Simulation summary

Cs₂AgCuO₂ in P2₁/c was studied in HSE06, where its computed lowest direct bandgap equals 2.44 eV.
Within r2SCAN+U+rVV10, Tl2V2Br5F in P-1 is found to have a computed lowest direct bandgap of 2.28 eV.
BaAu₂P₄ in Fddd was studied in HSE06, where its computed lowest direct bandgap equals 1.08 eV.
arsenic(III) sulfide in R3c was studied in HSE06, where its computed lowest direct bandgap equals 2.28 eV. Measurements on As2S3 (phase not stated) find a smallest direct gap of 2.8 eV (single crystal, absorption).
Within HSE06, tetragonal zirconium oxysulfide is found to have a computed lowest direct bandgap of 1.66 eV.
Within r2SCAN, BaPaOF₅ in C2 is found to have a computed lowest direct bandgap of 3.82 eV.
Ca₄MgHgP₄ in Cm was studied in HSE06, where its computed lowest direct bandgap equals 1.77 eV and its crystal density equals 3.58 g/cc.
Within r2SCAN, CdPd₂F₆ in I4₁/amd is found to have a computed lowest direct bandgap of 2.02 eV.
Hg2SO4 in P2/c was studied in HSE06, where its computed lowest direct bandgap equals 4.02 eV.
Within PBE, orthorhombic tin monoselenide in Pnma is found to have a computed lowest direct bandgap of 0.87 eV. As measured, SnSe (Pnma) has a smallest direct gap of 1.3 eV (bulk).
Within HSE06, Ba₂AuP in R3̄m is found to have a computed lowest direct bandgap of 1.19 eV.
Within r2SCAN, LaSeS in C2/m is found to have a computed lowest direct bandgap of 1.79 eV.
Rb₃NaBe₂F₈ in P3̄m1 was studied in HSE06, where its computed lowest direct bandgap equals 8.94 eV, its crystal density equals 3.41 g/cc and its decomposition energy ΔE_d (compound minus competing phases) equals -2 meV atom⁻¹.
CuCoO₂ delafossite was studied in r2SCAN, where its computed lowest direct bandgap equals 1.56 eV.
BiCl₂F in Pnma was studied in r2SCAN+D4, where its computed lowest direct bandgap equals 3.62 eV.
chalcopyrite cadmium germanium phosphide was studied in HSE06, where its computed lowest direct bandgap equals 1.75 eV. In experiments on CdGeP2 (I-42d), the band gap is 1.8 eV.
marcasite-type sodium superoxide was studied in HSE06, where its computed lowest direct bandgap equals 2.58 eV and its crystal density equals 2.22 g/cc. Measurements on NaO2 (Pnnm) find a density of 2.25 g/cm³ (marcasite type (III), below -77 C).
Cd3AsI3 in P3m1 was studied in HSE06, where its computed lowest direct bandgap equals 0.36 eV.
Within HSE06, FePSe in P2₁/c is found to have a computed lowest direct bandgap of 1.20 eV.
Within HSE06, RbAlI4 in P42/nmc is found to have a computed lowest direct bandgap of 3.90 eV.
Li₄Co₃O₈ in P4₁32 was studied in r2SCAN+U, where its computed lowest direct bandgap equals 1.74 eV.
Within HSE06, KCuS in P63/mmc is found to have a computed lowest direct bandgap of 1.73 eV.
Within HSE06, BHF₂ in P4₁2₁2 is found to have a computed lowest direct bandgap of 9.29 eV.
Within r2SCAN, Cu₂(SO₄)₃ in R3̄ is found to have a computed lowest direct bandgap of 0.78 eV.